Calculated properties

HSE06 hybrid DFT run on SrCuAsSe3 (P2_1/m) finished: calculated E_g^dir = 0.75 eV, calculated energy gap including spin-orbit interaction = 0.66 eV, calculated SOC-corrected minimum direct gap = 0.73 eV
HSE06 hybrid DFT run on LiTiO(PO4) (Pnma) finished: calculated E_g^dir = 5.12 eV, calculated energy gap including spin-orbit interaction = 5.08 eV
HSE06 hybrid DFT run on Ge2Br3F (C2/m) finished: calculated E_g^dir = 3.38 eV, calculated energy gap including spin-orbit interaction = 3.24 eV
HSE06 hybrid DFT run on C10H10N4NiS4 (C2/c) finished: calculated E_g^dir = 1.76 eV, calculated energy gap including spin-orbit interaction = 1.75 eV
r²SCAN+rVV10 run on KNaCuBr3 (P2_1/m) finished: calculated E_g^dir = 2.39 eV
HSE06 hybrid DFT run on Ba2CrTaSe6 (C2/m) finished: calculated E_g^dir = 1.18 eV, calculated energy gap including spin-orbit interaction = 1.01 eV
r2SCAN meta-GGA run on NaH2As3O9 (P-1) finished: calculated E_g^dir = 3.81 eV
HSE06 hybrid DFT run on NiFe5(PO4)6 (P1) finished: calculated E_g^dir = 1.47 eV
HSE06 hybrid DFT run on Rb2Zn3GeP4 (C222) finished: calculated E_g^dir = 0.81 eV, calculated energy gap including spin-orbit interaction = 0.80 eV
HSE06 hybrid DFT run on Ag4PoSe (Amm2) finished: calculated E_g^dir = 0.14 eV, calculated energy gap including spin-orbit interaction = 0.00 eV
HSE06 hybrid DFT run on LiSrAmTeO6 (Pc) finished: calculated E_g^dir = 3.30 eV
HSE06 hybrid DFT run on monoclinic CeNbO4 finished: calculated E_g^dir = 2.97 eV; vs experimental value: optical gap 3.25 eV (from a fit with excitons, not a Tauc plot, at room temperature, by diffuse reflectance, on a powder)